At the r2SCAN+rVV10 shifted to the HSE06 gap level, In2NpBr6 (P21/c) shows a n(589 nm) for E ⊥ bc of 2.35, a refractive index at 589 nm for light polarized along b of 2.40 and a refractive index along the c axis at 589 nm of 2.41.

According to DFT (r2SCAN), Zr5Ru6Zn (Immm) has a 400–700 nm absorption cross section per volume of a sphere in water in the small-particle limit of 8.8 μm²/μm³ and a 700–1350 nm absorption cross section per volume of a sphere in water in the small-particle limit of 4.7 μm²/μm³.

At the DFT (r2SCAN) level, LaAl2CmO6 (Imm2) shows an n-type DOS effective mass of 2.1 m₀, an effective conduction band density of states (300 K) of 7.5e+19 cm^-3, an energy difference from the first conduction band to the next with the same spin of 0.10 eV, a separation between Ec↑ and Ec↓ of 0.09 eV, a hole effective mass mh* of 1.5 m₀ and a m*_DOS,h of 0.91 m₀.

At the DFT (r2SCAN) level, Pd14CuGe (Amm2) shows a dNN(Pd–Ge) of 2.59 Å, a dNN(Pd–Cu) of 2.60 Å and a closest Pd–Pd contact distance of 2.70 Å.

According to DFT (r2SCAN), Ba2ZnNpO6 (Fm-3m) has an n-type DOS effective mass of 30 m₀, an effective conduction band density of states (300 K) of 4.1e+21 cm^-3, an energy difference from the first conduction band to the next with the same spin of 0.00 eV, a m*_DOS,h of 35 m₀, an effective density of states for holes at T = 300 K of 5.1e+21 cm^-3 and a splitting between the top valence band and the next same-spin band of 0.16 eV.

According to DFT (r2SCAN), Tm3Pt2Ga9 (Immm) has an average volume of thulium atoms by Bader partitioning of 15.9 Å3, an average volume of platinum atoms by Bader partitioning of 23.0 Å3 and an average volume of gallium atoms by Bader partitioning of 17.3 Å3.

At the DFT (r2SCAN) level, ScHfIrZn (F-43m) shows a 400–700 nm absorption cross section per volume of a sphere in water in the small-particle limit of 15 μm²/μm³ and a 700–1350 nm absorption cross section per volume of a sphere in water in the small-particle limit of 6.0 μm²/μm³.

According to hybrid DFT (HSE06), SrMnAsF (P4/nmm) has a calculated band gap of 1.85 eV.

At the DFT (r2SCAN) level, FeRh4ZnAl2 (P4/mmm) shows a ħω_p of 4.47 eV, a r.m.s. Fermi speed of 8.15 ×10⁵ m/s, a resistivity–mean free path product (ρλ) of 21.7 ×10⁻¹⁶ Ω m², a smallest principal plasma frequency of 4.23 eV, an ωp,max of 4.58 eV and a ρλ product along the best axis of 20.2 ×10⁻¹⁶ Ω m².

According to DFT (r2SCAN), Mg2Au6Zn (P42/mnm) has an average volume per atom of 16.9 A^3/atom.

According to r2SCAN+rVV10, CuBr2 (C2/m) has a 44 component of the elastic stiffness tensor in Voigt notation of 5.7 GPa, a 55 component of the elastic stiffness tensor in Voigt notation of 6.8 GPa, a 66 component of the elastic stiffness tensor in Voigt notation of 11.6 GPa, a 15 component of the elastic stiffness tensor in Voigt notation of 2.0 GPa, a 25 component of the elastic stiffness tensor in Voigt notation of -0.8 GPa and a 35 component of the elastic stiffness tensor in Voigt notation of 1.2 GPa.

According to DFT (r2SCAN), SrGa4 (I4/mmm) has an unscreened Drude plasma energy of 4.84 eV, a smallest eigenvalue of the unscreened plasma frequency tensor of 2.92 eV, a lowest plasmon frequency of 13.23 eV, an opaque-surface solar absorptance α_sol of 38 %, a luminous transmittance of a 10 nm thick film of 16 % and a hyperbolic bandwidth of 0.21 eV.

At the r2SCAN+rVV10 level, BaEu2I6 (P-31m) shows an n-type DOS effective mass of 0.97 m₀, an effective conduction band density of states (300 K) of 2.4e+19 cm^-3, an energy difference from the first conduction band to the next with the same spin of 0.17 eV, a separation between Ec↑ and Ec↓ of 0.33 eV, a m*_DOS,h of 27 m₀ and an effective density of states for holes at T = 300 K of 3.4e+21 cm^-3.

According to r2SCAN+rVV10, C7H6ClN5Zn (Cc) has an average volume per atom of 11.5 A^3/atom. As measured, C7H6ClN5Zn (Cc) has a volume of 11.95 Å³/atom (296 K, diffraction).

At the r2SCAN+rVV10 level, C8H6Cd2I4N4 (P21/c) shows a cadmium 4d occupation number per atom of 10, a mean energy of the filled cadmium 4d states measured from the valence band edge of -7.44 eV, a carbon 2p occupation number per atom of 2.5, a mean energy of the filled carbon 2p states measured from the valence band edge of -5.74 eV, a nitrogen 2p occupation number per atom of 3.1 and a mean energy of the filled nitrogen 2p states measured from the valence band edge of -4.68 eV.

According to DFT (r2SCAN), CaLaNi2 (Amm2) has an unscreened Drude plasma energy of 3.47 eV, a smallest eigenvalue of the unscreened plasma frequency tensor of 2.85 eV, an opaque-surface solar absorptance α_sol of 43 %, a luminous transmittance of a 10 nm thick film of 25 % and a mean ε2 over 800–2500 nm (interband only, no Drude term) of 32.

At the DFT (r2SCAN) level, Na2ScPaSe4 (P2/m) shows a magnitude of ms(Sc) with SOC of 0.23 μ_B and a magnitude of ms(Pa) with SOC of 1.07 μ_B.

According to r2SCAN+rVV10, KCuPuSe3 (Cmcm) has an average net Bader charge per K atom of 0.82 e, an average net Bader charge per Cu atom of 0.35 e, an average net Bader charge per Pu atom of 1.78 e and an average net Bader charge per Se atom of -0.98 e.

According to DFT (r2SCAN), Ag2Au2Bi (C2/m) has a shear modulus of 13.6 GPa, a modulus of elasticity of 38.9 GPa, a negative ratio of transverse to axial strain of 0.43, a density of 13.7 g cm⁻³, a bulk modulus (K) of 95.5 GPa and a universal anisotropy index (5G_V/GR + KV/KR − 6) of 1.1.

According to DFT (r2SCAN), Y3Ir2Ga7 (Cmmm) has a N(EF) of 0.43 per eV per atom.

At the r2SCAN+rVV10 shifted to the HSE06 gap level, C6H12BNO6 (C2221) shows a long-wavelength refractive index of 1.54, an ion-clamped dielectric constant of 2.37, a real refractive index (589 nm) of 1.55, a long-wavelength birefringence of 0.083, a birefringence at 589 nm of 0.087 and a Vd of 69.

At the DFT (r2SCAN) level, YCu2In5 (Immm) shows an indium 5p occupation number per atom of 2.2 and a mean energy of the filled indium 5p states measured from the Fermi level of -3.85 eV.

According to DFT (r2SCAN), YGeSb (Cmcm) (remark: metallic, and in good metals electrons carry most of the heat) has a bulk-to-shear modulus ratio of 1.55, a longitudinal wave speed cL of 4.58 km s⁻¹, a shear-wave speed cs of 2.69 km s⁻¹, an average speed of sound of 2.99 km s⁻¹, a T_Debye of 307 K and a κ_min of 0.66 W m⁻¹ K⁻¹.

At the DFT (r2SCAN) level, Y2MgCu2 (C2/c) shows a hyperbolic bandwidth of 0.00 eV and a mean ε2 over 800–2500 nm (interband only, no Drude term) of 44.

At the DFT (r2SCAN) level, Bi3W2SbO12 (P1) shows an effective mass of electrons of 1.60 m₀.

According to DFT (r2SCAN), V4C2P (Cmcm) has a 11 component of the elastic stiffness tensor in Voigt notation of 408 GPa, a 12 component of the elastic stiffness tensor in Voigt notation of 181 GPa, a 13 component of the elastic stiffness tensor in Voigt notation of 174 GPa, a 22 component of the elastic stiffness tensor in Voigt notation of 353 GPa, a 23 component of the elastic stiffness tensor in Voigt notation of 192 GPa and a 33 component of the elastic stiffness tensor in Voigt notation of 413 GPa.

At the DFT (r2SCAN) level, Rb3CuHg2F9 (C2/m) shows an effective mass of electrons along the crystallographic b axis of 0.95 m₀, a me* at 26° from c of 1.3 m₀ and an electron m* at 9° relative to [101] of 5.0 m₀.

At the DFT (r2SCAN) level, VNiB3 (Cmcm) shows an average volume of vanadium atoms by Bader partitioning of 7.9 Å3, an average volume of nickel atoms by Bader partitioning of 9.2 Å3 and an average volume of boron atoms by Bader partitioning of 7.4 Å3.

At the DFT (r2SCAN) level, SrRhPdAl5 (Imm2) shows a rhodium 4d occupation number per atom of 8.6, a mean energy of the filled rhodium 4d states measured from the Fermi level of -3.01 eV, a palladium 4d occupation number per atom of 9.3, a mean energy of the filled palladium 4d states measured from the Fermi level of -4.22 eV, an aluminum 3p occupation number per atom of 2.2 and a mean energy of the filled aluminum 3p states measured from the Fermi level of -3.17 eV.

According to DFT (r2SCAN), Y6GeC2S3 (C2/m) has a reflectivity for light of wavelength 450 nm of 27 %, a reflectivity for light of wavelength 550 nm of 32 %, a reflectivity for light of wavelength 633 nm of 33 % and a reflectivity for light of wavelength 650 nm of 33 %.

According to r2SCAN+rVV10, CeYC2Br2 (Cm) has a N(EF) of 0.39 per eV per atom.

According to r2SCAN+rVV10, C14H16F3NO2 (P-1) has an average volume of carbon atoms by Bader partitioning of 9.0 Å3, an average volume of hydrogen atoms by Bader partitioning of 6.0 Å3, an average volume of oxygen atoms by Bader partitioning of 17.8 Å3, an average volume of nitrogen atoms by Bader partitioning of 10.2 Å3 and an average volume of fluorine atoms by Bader partitioning of 15.3 Å3.